Simulation summary

ZrSi3O8 (P3m1)
functional: HSE
computed band gap: 6.1 eV

chromium fluoride Cr2F5 (C2/c)
functional: HSEsol
computed band gap: 2.1 eV

HfNI (R-3m)
functional: HSE
computed band gap: 1.8 eV

chalcopyrite MgSiN2
functional: LDA
computed band gap: 3.4 eV
observed: MgSiN2 (Pna21): band gap 5.6 eV (X-ray emission and absorption)

tungsten molybdenum sulfide WMo3S8 (Pmm2), sheared by +3.6% between the [100] and [010] axes
functional: PBE+D3(BJ)
computed band gap: 0.8 eV

cubic ZrZnF6
functional: HSE
computed band gap: 8.8 eV

TaGe2Sb (R3m)
functional: r2SCAN+rVV10
computed band gap: 0.0 eV

löllingite-type RuAs2, at a pressure of 4 GPa
functional: GW (G0W0@PBE)
computed band gap: 0.8 eV
observed: RuAs2 (Pnnm) at ambient pressure: band gap 0.69 eV (powder, temperature-dependent resistivity)

indium gallium antimonide InGa2Sb3 (Cm)
functional: WC
computed band gap: 0.0 eV

manganese cadmium zinc oxide MnCd2ZnO4 (P3m1)
functional: GGA-PBEsol
computed band gap: 0.0 eV

cubic SnCsBr3, (111) biaxial strain, ε = +2.4%
functional: LDA
computed band gap: 0.3 eV

LiCaPb intermetallic (P-6m2)
functional: r2SCAN+SOC
computed band gap: 0.0 eV

scandium gallium nitride ScGa5N6 (P3m1)
functional: HSE
computed band gap: 3.5 eV

tungsten molybdenum selenide WMoSe4, 2D slab
functional: HSE
computed band gap: 1.9 eV

Na3Cl2I (P-6m2)
functional: LDA
computed band gap: 2.3 eV

rock-salt AgCl (Fm-3m)
functional: PW91
computed band gap: 0.9 eV
observed: band gap 3.2 eV (298 K)

indium gallium aluminum oxide InGa2AlO6 (Cm)
functional: HSE06@PBE
computed band gap: 4.1 eV

AlGaTeO6 (P-421m)
functional: r²SCAN
computed band gap: 1.9 eV

W2Mo (P-3m1), +1.5% biaxial strain in the (0001) plane, other dimensions held
functional: GGA-PBEsol
computed band gap: 0.0 eV

FeAuOS (R3m), (0001) biaxial strain, ε = +1.2%
functional: r²SCAN
computed band gap: 0.0 eV

Ta2W3Ge5Si5 (Cm)
functional: r²SCAN
computed band gap: 0.0 eV

SnMg2SiO6 (R3), lattice fixed to that of Mg2GeSiO6
functional: GGA-PBE
remark: doubtful
computed band gap: 3.9 eV

VCd2AsO7 (C2/m), C2/m-ordered, unlike-pair fraction 100%
functional: GGA-PBE
computed band gap: 2.7 eV

hafnium zirconium titanium oxide Hf2ZrTiO8 (P-42m), (001) biaxial strain, ε = -1%
functional: HSE
computed band gap: 5.2 eV

NaOH (Pbcm), (010) biaxial strain, ε = +1.5%
functional: HSE06@PBE
computed band gap: 5.1 eV

titanium nitride Ti8N5 (P-4m2), (100) biaxial strain, ε = -0.75%
functional: LDA
computed band gap: 0.0 eV

sodium cobalt oxide NaCoO2 (Pmmn), +2% uniaxial deformation along [001], cell otherwise fixed
functional: GGA-PBE
computed band gap: 0.0 eV

SnGe3Se4 (Pm)
functional: PBE0@PBE
computed band gap: 1.7 eV

monoclinic HfO2 (P21/c), +1% biaxial strain in the (010) plane, other dimensions held
functional: LDA
computed band gap: 3.9 eV
observed: unstrained HfO2 (monoclinic, P21/c): band gap 5.7 eV

Ta3VB4 (Pm)
functional: LAK
computed band gap: 0.0 eV

titanium oxide TiO2 (P42/nmc), lattice fixed to that of HfO2
functional: HSE
computed band gap: 3.2 eV
observed: TiO2 (TiO2(B)): band gap 3.0 eV (n-type)

cubic ZrBaO3, starting from the P4mm structure
functional: LDA
computed band gap: 3.0 eV
observed: band gap 5.3 eV (cubic perovskite)